Benchmark for C11H7Cl2NS (P21)

Volume
- experiment: 12.53 Å³/atom (294 K, diffraction)
- calculated, r²SCAN+rVV10: 11.59 Å³/atom